{"compound": "cubic CsHgCl3", "method": "DFT (PBEsol)", "cell volume per atom [Å³ per atom]": 29.4, "experiment": "volume 32.20 Å³/atom (diffraction)"}
{"compound": "TaCoPtAl", "space_group": "F-43m", "method": "BLYP", "cell volume per atom [Å³ per atom]": 15.4}
{"compound": "TaN", "space_group": "P6_3/mmc", "system": "P = 1.5 GPa", "method": "PET-OMat-S (machine-learned potential)", "cell volume per atom [Å³ per atom]": 10.9, "experiment": "TaN (P63/mmc) at ambient pressure: volume 9.89 Å³/atom (diffraction)"}
{"compound": "LiAcFeH6", "space_group": "P3m1", "system": "-1% [0001] uniaxial strain", "method": "SevenNet-0 (machine-learned potential)", "cell volume per atom [Å³ per atom]": 10.1}
{"compound": "NaAc2FeSe6", "space_group": "Fm-3m", "method": "PET-OMat-S (machine-learned potential)", "cell volume per atom [Å³ per atom]": 25.0}
{"compound": "WMoIr2Co4", "space_group": "Amm2", "system": "-0.5% biaxial strain parallel to (001)", "method": "DFT (PBEsol)", "cell volume per atom [Å³ per atom]": 12.3}
{"compound": "monteponite (CdO)", "system": "+1% biaxial strain parallel to (001)", "method": "r2SCAN meta-GGA", "cell volume per atom [Å³ per atom]": 13.3, "experiment": "unstrained CdO (Fm-3m): volume 12.94 Å³/atom (diffraction)"}
{"compound": "C8H26Ga2N4", "space_group": "P-1", "method": "r2SCAN+D3(BJ)", "remark": "doubtful: the cell isn't fully relaxed", "cell volume per atom [Å³ per atom]": 8.3, "experiment": "volume 9.65 Å³/atom (213 K, diffraction)"}
{"compound": "Ti2NbAl9", "space_group": "C2/m", "system": "+3% biaxial strain parallel to (001)", "method": "DFT (PBEsol)", "cell volume per atom [Å³ per atom]": 16.3}
{"compound": "MoCr8", "space_group": "I4/mmm", "method": "PET-OMat-S (machine-learned potential)", "cell volume per atom [Å³ per atom]": 12.1}
{"compound": "WPt2SSe5", "space_group": "P3m1", "method": "rev-vdW-DF2", "cell volume per atom [Å³ per atom]": 21.0}
{"compound": "Ta5Mn4Ni", "space_group": "P4/mmm", "system": "+2% biaxial strain parallel to (001)", "method": "MACE-MPA-0 (machine-learned potential)", "cell volume per atom [Å³ per atom]": 14.6}
{"compound": "Ti5Ta", "space_group": "P-62m", "system": "+1.2% [0001] uniaxial strain", "method": "HSE06 hybrid DFT", "cell volume per atom [Å³ per atom]": 17.5}
{"compound": "Y3Sc2SiTe5", "space_group": "C2/m", "system": "+1.6% biaxial strain parallel to (010)", "method": "r2SCAN+D3(BJ)", "cell volume per atom [Å³ per atom]": 29.9}
{"compound": "V3Cr4", "space_group": "R-3", "system": "P = 2.5 GPa", "method": "DFT (PBEsol)", "cell volume per atom [Å³ per atom]": 11.7}
{"compound": "Ta5W2", "space_group": "C2/m", "system": "-0.5% biaxial strain parallel to (001)", "method": "HSE06 hybrid DFT", "cell volume per atom [Å³ per atom]": 17.3}
{"compound": "SO3", "space_group": "P-421c", "system": "at 2 GPa", "method": "r2SCAN+D3(BJ)", "cell volume per atom [Å³ per atom]": 12.0, "experiment": "SO3 (Pna21) at ambient pressure: volume 14.49 Å³/atom (diffraction)"}
{"compound": "HfTiO4", "space_group": "Cmmm", "method": "r2SCAN meta-GGA", "cell volume per atom [Å³ per atom]": 11.4}
{"compound": "cubic BaFeO3", "space_group": "Pm-3m", "system": "+2.4% uniaxial strain along [001]", "method": "DFT (PBEsol)", "cell volume per atom [Å³ per atom]": 12.0, "experiment": "unstrained BaFeO3 (R3m): volume 13.08 Å³/atom (293 K, diffraction)"}
{"compound": "CaCo7O12", "space_group": "Im-3", "method": "PET-OMat-S (machine-learned potential)", "remark": "not the ground state", "cell volume per atom [Å³ per atom]": 9.2}
{"compound": "La2Y3LuO9", "space_group": "P3m1", "system": "+1.6% biaxial strain parallel to (10-10)", "method": "HSE06 hybrid DFT", "cell volume per atom [Å³ per atom]": 14.5}
{"compound": "Sr2In", "space_group": "P-62m", "method": "PET-OMAD-S (machine-learned potential)", "cell volume per atom [Å³ per atom]": 38.7}
{"compound": "C4H6N4O3S2", "space_group": "P-1", "system": "P = 1 GPa", "method": "r2SCAN+D3(BJ)", "cell volume per atom [Å³ per atom]": 9.9, "experiment": "C4H6N4O3S2 (P-1) at ambient pressure: volume 10.81 Å³/atom (100 K, diffraction)"}
{"compound": "PbGeAs2", "space_group": "P-4m2", "method": "PET-OMat-S (machine-learned potential)", "cell volume per atom [Å³ per atom]": 30.0}
{"compound": "C17H22B10", "space_group": "P-1", "system": "P = 1 GPa", "method": "HSE06+D3", "cell volume per atom [Å³ per atom]": 8.5, "experiment": "C17H22B10 (P-1) at ambient pressure: volume 9.63 Å³/atom (293 K, diffraction)"}
{"compound": "Mg4ZnHgAs4", "space_group": "P3m1", "system": "-1.5% [0001] uniaxial strain", "method": "r2SCAN meta-GGA", "cell volume per atom [Å³ per atom]": 20.7}
{"compound": "Hf2Nb3MoN6", "space_group": "Amm2", "method": "r2SCAN meta-GGA", "cell volume per atom [Å³ per atom]": 10.8}
{"compound": "Co4Ga3Ge", "space_group": "R3", "method": "DFT (PBEsol)", "cell volume per atom [Å³ per atom]": 12.0}
{"compound": "Ta3RhCo4Ir4", "space_group": "P2/m", "method": "r2SCAN meta-GGA", "cell volume per atom [Å³ per atom]": 13.5}
{"compound": "Pt3Zn2Sn", "space_group": "P-3m1", "method": "PET-OMat-S (machine-learned potential)", "cell volume per atom [Å³ per atom]": 16.2}
{"compound": "Y6AgIn5", "space_group": "Cmmm", "system": "+1.6% [001] uniaxial strain", "method": "DFT (PBEsol)", "cell volume per atom [Å³ per atom]": 25.2}
{"compound": "MgHg2S3", "space_group": "Cm", "system": "Imm2-ordered", "method": "DFT (PBEsol)", "cell volume per atom [Å³ per atom]": 24.4}